DFT results

Formula, Space group, Case, Theory, Result, measured
Y3Cu2Al9, Immm, (012) surface, DFT (r2SCAN), work function Φ 3.91 eV, -
CuInSe2, Pbam, -, r2SCAN+rVV10, atomic volume 24.3 Å³ per atom, CuInSe2 (I-42d): volume = 24.29 Å³/atom (diffraction)
MoMgN2, #194, -, r2SCAN+rVV10, atomic volume 9.6 Å³ per atom, "volume = 9.68 Å³/atom (298 K, diffraction)"
Ga3Fe4Ag5Se12, #82, -, DFT (r2SCAN), shear modulus μ 16 GPa; tensile modulus 45 GPa, -
Ni16Dy6Si7, #225, -, DFT (PBEsol), ρ 8.96 g/cm^3; electronic DOS g(EF) 0.73 per eV per atom, -
Mg2Al2Te2S3, P-3m1, -, r2SCAN+rVV10, ρ 3.49 g/cm^3; energy relative to the most stable decomposition products 34 meV/atom; cohesive energy per atom 3.98 eV atom⁻¹, -
GdLaO3, #156, -, "PBEsol, at the ground state's structure", estimated EC − E_5d(Ce³⁺) 0.32 eV, -
L12 Ir3Sc, -, -, DFT (r2SCAN), ΔEf -0.66 eV atom⁻¹, -
PdAg2K2Te3, #129, -, r2SCAN+rVV10, atomic volume 28.0 Å³ per atom, -
Ti3P-type Nb3Si, #86, O interstitial, DFT (r2SCAN), single-atom oxygen binding energy in the host 2.92 eV; effective volume of one added oxygen atom 7.2 Å³; M_tot(host cell + one O atom) − M_tot(host cell) 0.00 Bohr magnetons, -
Nb7Ni3O20(001) surface, #2, -, DFT (r2SCAN), surface energy per unit area 1.23 J/m², -
Ge2Te3, R-3m, -, r2SCAN+D4, ΔEf 0.00 eV atom⁻¹, -
Al3BaGe, #123, -, DFT (r2SCAN), net magnetization 0.00 μB per atom, -
PdSiSe, #29, -, r2SCANh, atomic volume 17.7 Å³ per atom, -
KHf2GeTe2, P63/mmc, face: (0 0 1), r2SCAN+rVV10, area-weighted mean surface energy from the Wulff construction 0.75 J/m²; proportion of the equilibrium particle surface occupied by the dominant facet type 48 %; equilibrium crystal shape (ECS) flatness 1.34; elongation of the Wulff shape 1; sphericity of the equilibrium crystal shape 0.90; E_f of a 5 nm nanoparticle -0.827 eV atom⁻¹, -
TiTaMo4, P4/mmm, -, DFT (r2SCAN), ΔEf -0.16 eV atom⁻¹, -